Simulation summary

Ag2Al5 (No. 12) by HISS → density of states within about 0.2 eV of the Fermi level 0.272 states/eV per atom
Ti6O (P-31m), +1% biaxial strain in the (11-20) plane by GFN1-xTB (tight binding) → energy relative to the unstrained cell 3.178 meV/atom, mean in-plane stress, positive in tension 2.322 GPa
wurtzite ZnSe (P63mc), +1% uniaxial strain along [11-20] by DFT (r2SCAN) → energy relative to the unstrained cell 0.561 meV/atom, uniaxial stress, positive in tension 0.786 GPa
GeSb2S4 (No. 166) by r²SCAN+rVV10 → volume 23.0 Å³ per atom
ScIr3 (Pm-3m), on the lattice of VIr3 by r²SCAN+rVV10 → density of states within about 0.2 eV of the Fermi level 0.896 states/eV per atom, mean Fermi velocity 4.502 10⁵ m/s
Mg5Li (No. 189), constrained to the Mg5Zn lattice by DFT (LDA) → density of states within about 0.2 eV of the Fermi level 0.317 states/eV per atom
alpha-lithium antimonide by PBEsol+D3(BJ) → volume 18.1 Å³ per atom [lab value: volume 19.88 Å³/atom (diffraction)]
La2AlGe (Amm2) by MACE-MPA-0 (machine-learned potential) → volume 27.7 Å³ per atom
Na3PTe4 (No. 217) by HLE17 → calculated band gap 0.30 eV
InAl2AsSb2 (No. 156) by DFT (LDA) → formation energy -0.15 eV per atom
Ag2LuGaSe4 (I-4) by WC → formation energy -0.67 eV per atom
BaSrPdGa (No. 160), at a pressure of 6 GPa by DFT (r2SCAN) → calculated band gap 0.00 eV
α-O (C2/m), at 3 GPa by DFT (LDA) → net magnetic moment 1.00 μB per atom
Lu3Sc3TaO12 (No. 146) by hybrid DFT (HSE06) → formation energy -3.41 eV per atom
LaCuIn3 (No. 107) by PET-MAD-S 1.6 (machine-learned potential) → bulk modulus 74 GPa
Ga2TeS (No. 12) by HSE06+D3 → density 4.622 g/cm³, mean distance to the nearest neighbour 2.422 Å, lattice constant a 16.94 Å, lattice constant b 3.850 Å, lattice constant c 6.604 Å, β of the conventional cell 93.67 °
KNaYScTe4 (No. 10) by AM05 (remark: doubtful: it includes the strain energy of another functional's geometry) → formation energy -1.23 eV per atom
Mg2SSe (R-3m), -2% biaxial strain in the (0001) plane by DFT-PBEsol → volume 18.2 Å³ per atom
TaNb2Au3 (P4/mmm), on the lattice of TaNb2Rh3 by vdW-DF-cx → density of states within about 0.2 eV of the Fermi level 0.623 states/eV per atom
Cs2TiBr4Cl2 (No. 139) by DFT (r2SCAN) (remark: doubtful) → hole mass (harmonic mean over directions) 1.249 m_e
ZrMo2NbN4 (P4/mmm) by hybrid DFT (HSE06) (remark: doubtful: it includes the strain energy of another functional's geometry) → formation energy -0.71 eV per atom
Sc2Ir3Zn (No. 164) by rev-vdW-DF2 → density of states within about 0.2 eV of the Fermi level 0.326 states/eV per atom
Cd2AgZn (No. 99), constrained to the Au2AgZn lattice by WC (remark: doubtful) → mean Fermi velocity 11.88 10⁵ m/s
WNiPd3 (Cm) by SevenNet-0 (machine-learned potential) → volume 14.4 Å³ per atom
Ti3Al2 (R-3m) by DFT (r2SCAN) → lattice constant a 4.481 Å, lattice constant c 14.24 Å, density 3.976 g/cm³, mean distance to the nearest neighbour 2.721 Å
monoclinic Cu2SiS3 (Cc), +3% biaxial strain in the (001) plane by DFT-PBEsol (remark: doubtful) → mean electronic relative permittivity 9.294, long-wavelength refractive index (mean over directions) 3.049
Cu4SnSb (No. 123) by DFT (r2SCAN) → density of states within about 0.2 eV of the Fermi level 0.331 states/eV per atom
Hg3SSe2 (No. 44) by DFT (r2SCAN) → lowest optical phonon at the zone centre (negative if imaginary) 17.88 cm⁻¹
Co2Sn3Pb (Fmm2), at 8 GPa by rev-vdW-DF2 → density of states within about 0.2 eV of the Fermi level 0.499 states/eV per atom
InAl4N5 (R-3m) by DFT-PBEsol → volume 9.1 Å³ per atom
CsYSeTe (R3m) by MS-B86bl → volume 37.3 Å³ per atom
W3Zn (No. 223) by WC → volume 15.1 Å³ per atom